orthorhombic Cr2NbSi6 [C222], -1% biaxial strain in the (001) plane by TPSS → D(E) averaged from about 0.2 eV below to about 0.2 eV above E_F 0.457 states/eV per atom
tetragonal RbN2 [I4/mmm], +0.75% biaxial strain in the (100) plane by DFT (LDA) → D(E) averaged from about 0.2 eV below to about 0.2 eV above E_F 0.556 states/eV per atom, mean Fermi speed 3.898 10⁵ m/s, E(ε) − E(0) 0.468 meV/atom, mean in-plane normal stress in the tension-positive convention 0.413 GPa
hexagonal GaLiSSe [P-6m2], on the lattice of InGaSSe by optB88-vdW → D(E) averaged from about 0.2 eV below to about 0.2 eV above E_F 0.560 states/eV per atom
orthorhombic CoFePd2 [Pmm2], on the lattice of Mn2FeCo by LAK → D(E) averaged from about 0.2 eV below to about 0.2 eV above E_F 0.498 states/eV per atom, mean Fermi speed 4.467 10⁵ m/s, spin polarisation near the Fermi level -62.14 %, maximum spin magnetic moment on a single atom 2.923 μB
tetragonal NbTiN2 [P4/mmm], -0.5% uniaxial strain along [001] by DFT (PBEsol) → D(E) averaged from about 0.2 eV below to about 0.2 eV above E_F 0.428 states/eV per atom, mean Fermi speed 8.443 10⁵ m/s, E(ε) − E(0) 0.649 meV/atom, uniaxial stress (+ tensile, − compressive) -3.527 GPa
rhombohedral TaZrCSi [R3m], at 9 GPa by LAK → D(E) averaged from about 0.2 eV below to about 0.2 eV above E_F 0.561 states/eV per atom, mean Fermi speed 4.699 10⁵ m/s
cubic CuW2 [Fm-3m] by DFT (r2SCAN) → D(E) averaged from about 0.2 eV below to about 0.2 eV above E_F 0.775 states/eV per atom, mean Fermi speed 4.772 10⁵ m/s
trigonal C3Si5 [P3m1] by PW91 → D(E) averaged from about 0.2 eV below to about 0.2 eV above E_F 0.249 states/eV per atom
HfN [P63/mmc], -1.5% biaxial strain in the (0001) plane by DFT (PBE) (remark: doubtful: the k-mesh, or the interpolation on it, may be too coarse) → D(E) averaged from about 0.2 eV below to about 0.2 eV above E_F 0.265 states/eV per atom, mean Fermi speed 5.436 10⁵ m/s
trigonal Pb2AlCo2 [P-3m1], +2% biaxial strain in the (0001) plane by DFT (r2SCAN) → D(E) averaged from about 0.2 eV below to about 0.2 eV above E_F 0.773 states/eV per atom
rhombohedral BiCuO3 [R-3c], at 6 GPa by PBEsol+D3 (remark: doubtful) → D(E) averaged from about 0.2 eV below to about 0.2 eV above E_F 0.297 states/eV per atom
hexagonal PbCdSi [P63/mmc] by DFT (r2SCAN) (remark: doubtful) → D(E) averaged from about 0.2 eV below to about 0.2 eV above E_F 0.441 states/eV per atom
Hf2ZrCr2N5 [I4/mmm], on the lattice of Hf2ZrTi2N5 by vdW-DF → D(E) averaged from about 0.2 eV below to about 0.2 eV above E_F 0.343 states/eV per atom, spin polarisation near the Fermi level 18.46 %, maximum spin magnetic moment on a single atom 2.776 μB
hexagonal MoNbN2 [P-6m2], +2% biaxial strain in the (0001) plane by DFT (r2SCAN) → D(E) averaged from about 0.2 eV below to about 0.2 eV above E_F 0.500 states/eV per atom, mean Fermi speed 3.685 10⁵ m/s, E(ε) − E(0) 17.33 meV/atom, mean in-plane normal stress in the tension-positive convention 12.97 GPa
cubic Ru2AsSi [Fm-3m] by rev-vdW-DF2 (remark: doubtful) → D(E) averaged from about 0.2 eV below to about 0.2 eV above E_F 0.574 states/eV per atom, mean Fermi speed 5.022 10⁵ m/s
alpha-Sn [Fd-3m] by DFT (LDA) → D(E) averaged from about 0.2 eV below to about 0.2 eV above E_F 0.062 states/eV per atom, G_VRH 23.54 GPa, Young's modulus (Voigt–Reuss–Hill average) 60.21 GPa, C11 67.17 GPa, C12 34.60 GPa, C44 30.12 GPa [experiment: C11 69 GPa (gray tin, 300 K), C12 29.3 GPa (inelastic neutron scattering), C44 36.2 GPa (inelastic neutron scattering); Sn (I41/amd): shear modulus 20 GPa; Sn (tetragonal, I41/amd): Young's modulus 49.9 GPa]
211 MAX phase AlV2C by DFT (PBE) → D(E) averaged from about 0.2 eV below to about 0.2 eV above E_F 0.574 states/eV per atom
tetragonal ZnPdMn2 [P4/mmm], +2.4% biaxial strain in the (001) plane, other dimensions held by AM05 (remark: not the ground state) → D(E) averaged from about 0.2 eV below to about 0.2 eV above E_F 0.649 states/eV per atom, mean Fermi speed 4.500 10⁵ m/s, spin polarisation near the Fermi level -41.62 %, maximum spin magnetic moment on a single atom 3.705 μB
trigonal SrSi2 [P-3m1] by DFT (PBEsol) → D(E) averaged from about 0.2 eV below to about 0.2 eV above E_F 0.232 states/eV per atom
tetragonal SnFe2PbO6 [P4/mmm], at 1.5 GPa by DFT (PBEsol) → D(E) averaged from about 0.2 eV below to about 0.2 eV above E_F 0.366 states/eV per atom, spin polarisation near the Fermi level 5.68 %, maximum spin magnetic moment on a single atom 2.589 μB
monoclinic C2GeSi [C2/m], at 3 GPa by GFN1-xTB (tight binding) → D(E) averaged from about 0.2 eV below to about 0.2 eV above E_F 0.197 states/eV per atom
tetragonal Al3CoPtIr [P4mm], -1.6% uniaxial strain along [100] by DFT (PBEsol) → D(E) averaged from about 0.2 eV below to about 0.2 eV above E_F 0.334 states/eV per atom, E(ε) − E(0) 2.246 meV/atom, uniaxial stress (+ tensile, − compressive) -3.965 GPa
B2 RuSc, +1.5% biaxial strain in the (001) plane by DFT (PBEsol) → D(E) averaged from about 0.2 eV below to about 0.2 eV above E_F 0.946 states/eV per atom, mean Fermi speed 5.027 10⁵ m/s, E(ε) − E(0) 6.135 meV/atom, mean in-plane normal stress in the tension-positive convention 4.208 GPa
rhombohedral Al4Ni2CoRu [R-3m] by WC → D(E) averaged from about 0.2 eV below to about 0.2 eV above E_F 0.513 states/eV per atom, spin polarisation near the Fermi level 10.42 %, maximum spin magnetic moment on a single atom 0.690 μB
C15 Ir2Th by DFT (r2SCAN) → D(E) averaged from about 0.2 eV below to about 0.2 eV above E_F 0.911 states/eV per atom, G_VRH 80.79 GPa, Young's modulus (Voigt–Reuss–Hill average) 215.6 GPa, C11 294.5 GPa, C12 177.7 GPa, C44 100.4 GPa
Al by WC → D(E) averaged from about 0.2 eV below to about 0.2 eV above E_F 0.380 states/eV per atom, mean Fermi speed 14.89 10⁵ m/s, G_VRH 38.35 GPa, Young's modulus (Voigt–Reuss–Hill average) 99.96 GPa, C11 131.0 GPa, C12 61.51 GPa [experiment: shear modulus 26 GPa (typical value), Young's modulus 70 GPa (thin rod), C11 107 GPa (cubic, single crystal, 298 K), C12 61.3 GPa (cubic, single crystal, 298 K)]
orthorhombic Ni2FeMn [Pmmm], -2% biaxial strain in the (100) plane by RPBE → D(E) averaged from about 0.2 eV below to about 0.2 eV above E_F 0.903 states/eV per atom, spin polarisation near the Fermi level -43.11 %, maximum spin magnetic moment on a single atom 3.179 μB
cubic OsWTa2 [Fm-3m] by DFT (r2SCAN) → D(E) averaged from about 0.2 eV below to about 0.2 eV above E_F 0.220 states/eV per atom, mean Fermi speed 4.654 10⁵ m/s
tetragonal NiPtFe6 [P4/mmm], -0.5% uniaxial strain along [100] by DFT (PBE) → D(E) averaged from about 0.2 eV below to about 0.2 eV above E_F 0.847 states/eV per atom, spin polarisation near the Fermi level -60.02 %, maximum spin magnetic moment on a single atom 2.829 μB
tetragonal Cd4Ag5Mg [P4/mmm] by DFT (PBE) → D(E) averaged from about 0.2 eV below to about 0.2 eV above E_F 0.250 states/eV per atom
L12 ZrRh3 [Pm-3m] by DFT (PBEsol) → D(E) averaged from about 0.2 eV below to about 0.2 eV above E_F 0.865 states/eV per atom, mean Fermi speed 4.450 10⁵ m/s
orthorhombic TaTiC2 [Pmmn], +1.6% uniaxial strain along [100] by DFT (r2SCAN) → D(E) averaged from about 0.2 eV below to about 0.2 eV above E_F 0.285 states/eV per atom, E(ε) − E(0) 4.542 meV/atom, uniaxial stress (+ tensile, − compressive) 8.313 GPa